| crystal | symmetry | system | method | remark | volume per atom [Å³/atom] | lab value |
|---|---|---|---|---|---|---|
| CoWS2Se2 | P-3m1 | - | r2SCAN+rVV10 | - | 17.5 | - |
| ReRh₅Ni₂ | I4/mmm | - | PBEsol | - | 13.0 | - |
| NbMoTi₂O₈ | C222 | under biaxial strain of -3% in the (001) plane | PET-OMat-S (machine-learned potential) | - | 12.6 | - |
| Pb₃Zn₂STe₄ | R3m | - | optPBE-vdW | - | 31.8 | - |
| Sr₂ZnPAs | Cmc2₁ | pressure: 4 GPa | r²SCAN | - | 24.5 | - |
| Cu₂GaMnSe₄ | Aem2 | - | PBEsol | not the ground state | 21.4 | - |
| Ca₂Pt₆Si | C2/m | - | PBEsol | - | 17.3 | - |
| Sc₆CN₂ | C2/m | - | MACE-MPA-0 (machine-learned potential) | - | 16.5 | - |
| As₂O₂Te | I4/mmm | - | SCAN+rVV10 | - | 15.5 | - |
| ordered InP₀.₂Sb₀.₈ | Cmmm | - | PBEsol | - | 25.7 | - |
| GaAlP2 | P3m1 | +2% biaxial strain in the (0001) plane | GFN1-xTB (tight binding) | - | 22.6 | - |
| AgTiSnS4 | Imma | +2% uniaxial strain along [001] | PBEsol | - | 20.7 | - |
| PtSi₂ | Pnnm | - | rev-vdW-DF2 | - | 16.2 | - |
| Ti₄PbSiN₂ | P2/m | - | PET-OMAD-S (machine-learned potential) | - | 13.5 | - |
| C₅H₃BrOS | P2₁/c | - | r2SCAN+D3(BJ) | - | 13.4 | volume = 13.64 Å³/atom (100 K, diffraction) |
| HfZrAg | I4mm | - | MS-PBEl | - | 20.8 | - |